First-principles data

With rev-vdW-DF2, we obtain for Al4Ge4Te3S in Pm (on the lattice of Ga4Ge4Te3S) a theoretical smallest direct gap of 0.530 eV. Calculations on cubic perovskite lithium tantalate with PBEsol yield a theoretical band gap of 2.34 eV. When LiTaO3 (R3c) is measured, the band gap is 4.5 eV (UV absorption edge). Calculations on GeS2 in P3121 with r²SCAN yield a volume of 23.3 Å³/atom. Measurements on GeS2 (I-42d) find a volume of 22.88 Å³/atom (diffraction). Calculations on SrGe4Se4S in Immm with PET-OMat-S (machine-learned potential) yield a formation energy of -0.54 eV/atom.